Simulation summary

Calculations on the (100) facet of monoclinic Ga₆P₃Sb₂As (C2) (18.4 Å thick) with DFT-PBE yield an electron affinity of 4.15 eV. With DFT-PBE, we obtain for the (111) surface of L12 Fe3Pt (Pm-3m) (8.5 Å film) a net magnetic moment of 2.14 μB/atom. With DFT-PBE, we obtain for the (100) facet of orthorhombic hafnium titanium oxide (HfTiO₄) (Pmn2₁) (3.9 Å thick) an electron affinity of 3.24 eV. Calculations on a Si_B center in a sheet of BP (1 of 16 replaced) with optB86b-vdW (remark: doubtful: it includes the strain energy of another functional's geometry) yield a substitution energy of 1.69 eV. Calculations on the (001) facet of B1 SnC (7.1 Å thick) with DFT-PBEsol yield a mean distance to the nearest neighbour of 2.337 Å, a distance between the film's outermost nuclei of 4.712 Å and a shortest distance between two atoms of 2.318 Å. With DFT-PBE, we obtain for the (010) facet of rhombohedral CdZn₄S₄Te (R3m) (4.0 Å thick) a calculated band gap of 2.50 eV. Calculations on the (11-20) facet of rhombohedral tantalum niobium carbide (TaNbC₂) (R-3m) (4.7 Å thick) with DFT (r2SCAN) yield a mean distance to the nearest neighbour of 2.167 Å, a distance between the film's outermost nuclei of 3.197 Å and a shortest distance between two atoms of 2.101 Å. Calculations on a Se_Te⁰ center in hexagonal MoSeTe (P-6m2) (24 atoms per supercell) with rev-vdW-DF2 yield a mean outward shift of the defect site's first shell of neighbours of -0.037 Å and a largest shift of a host atom of 0.038 Å. Calculations on L12 Mg₃In with DFT-PBEsol yield a density of states within about 0.4 eV of the Fermi level of 0.403 states/eV per atom. Calculations on the (100) facet of tetragonal LuNi₂B₂C (I4/mmm) (3.4 Å thick) with DFT (r2SCAN) yield a work function of 4.60 eV. With HSEsol, we obtain for a Liᵢ⁰ center in O3-NaCoO₂ (28 atoms per supercell) a net spin moment of the cell of 1 μB and a largest spin moment on one atom of 0.386 μB. Calculations on monoclinic BaNCSCl (P2₁/m) with PBE0@PBE yield a calculated smallest direct gap of 6.019 eV. With RPBE, we obtain for wurtzstannite Cu₂MnGeS₄ a calculated band gap of 0.43 eV. In experiments on it, the band gap is 2.21 eV (orthorhombic wurtz-stannite, powder, diffuse reflectance UV-vis-NIR). With DFT-PBE, we obtain for an Oᵢ⁰ center in trigonal NbMoS₂Se₂ (P3m1) (-0.8% biaxial (0001) strain, 24-atom supercell, elemental reference states) (remark: doubtful: it includes the strain energy of another functional's geometry) a formation energy of -0.40 eV. With DFT-PBEsol, we obtain for the (10-10) facet of wurtzite GaSb (11.2 Å thick) an ionization energy of 4.48 eV. In experiments on GaSb (F-43m), the ionisation energy is 4.76 eV. Calculations on the (010) facet of orthorhombic sodium telluride (Na₂Te) (Pnma) (9.6 Å thick) with DFT-PBEsol yield an ionization energy of 4.24 eV. With DFT-PBEsol, we obtain for a 2D sheet of Hf₂SSe₂Te a density of states within about 0.4 eV of the Fermi level of 0.204 states/eV per atom. Calculations on the (100) facet of orthorhombic Ga₂PAs (Pmn2₁) (5.9 Å thick) with PBE+D3(BJ) (remark: doubtful: it includes the strain energy of another functional's geometry) yield a surface energy of 0.87 J/m2. Calculations on monoclinic Pb₂SSe (Cm) with DFT (r2SCAN) yield a volume of 29.2 Å³/atom. Calculations on a Se_N center in 3C-AlN (1 of 16 replaced) with PBE+D3(BJ) (remark: doubtful) yield a calculated widest gap near the Fermi level of 1.922 eV. In the lab, undoped AlN (zinc blende, F-43m) shows a band gap of 5.34 eV (indirect). Calculations on the (100) surface of HfTiN2 (P4/nmm) (6.3 Å film) with SCAN yield a density of states within about 0.2 eV of the Fermi level of 0.515 states/eV per atom. With DFT (r2SCAN), we obtain for the (10-11) facet of quartz-type GeO₂ (10.5 Å thick) (remark: doubtful: it includes the strain energy of another functional's geometry) a surface energy of 1.43 J/m2. Calculations on the (001) facet of orthorhombic tungsten molybdenum silicide (W₂MoSi₆) (C222) (19.9 Å thick) with r2SCAN+rVV10 yield a work function of 4.24 eV. Calculations on tetragonal ZrSn₂GeO₈ (I-4) with DFT-PBE yield a hole mass (harmonic mean over directions) of 3.106 m_e. With DFT-PBEsol, we obtain for the (100) facet of tetragonal intermetallic Ni₃Fe (I4/mmm) (5.2 Å thick) a surface energy of 2.72 J/m2. With PBE+D3(BJ), we obtain for a 2D sheet of monoclinic BiSb₃Se₄Te₂ (Pm) (2 monolayers) an electron affinity of 4.71 eV. With DFT (r2SCAN), we obtain for a (10-10)-oriented film of tantalum nitride (TaN) (roughly 8 angstroms thick) a work function of 4.47 eV. Calculations on a 2D sheet of Be₃ZnSi₄C₄S₄ with PBE+D3(BJ) (remark: doubtful) yield an electron affinity of 4.13 eV. With DFT-PBEsol, we obtain for a Te_Nb⁰ center in hexagonal niobium tungsten telluride (NbWTe₄) (P-6m2) (24-atom supercell, referenced to the pure elements) (remark: doubtful: it includes the strain energy of another functional's geometry) a formation energy of 2.70 eV. With PBE+D3, we obtain for a neutral S vacancy (site 3 of 3) in Sn4S7Se (R3m) (24-atom cell, from the pure elements) (remark: doubtful: it includes the strain energy of another functional's geometry) a formation energy of 1.67 eV. Calculations on a Cl_Te center (3-fold site) in trigonal SnGe₂SeTe₂ (P3m1) (1 of 8 replaced) with PET-OMAD-S (machine-learned potential) yield a substitution energy of -0.30 eV. Calculations on the (110) facet of rock-salt CsI (8.1 Å thick) with PBE+D3(BJ) (remark: doubtful: it includes the strain energy of another functional's geometry) yield a surface energy of 0.22 J/m2.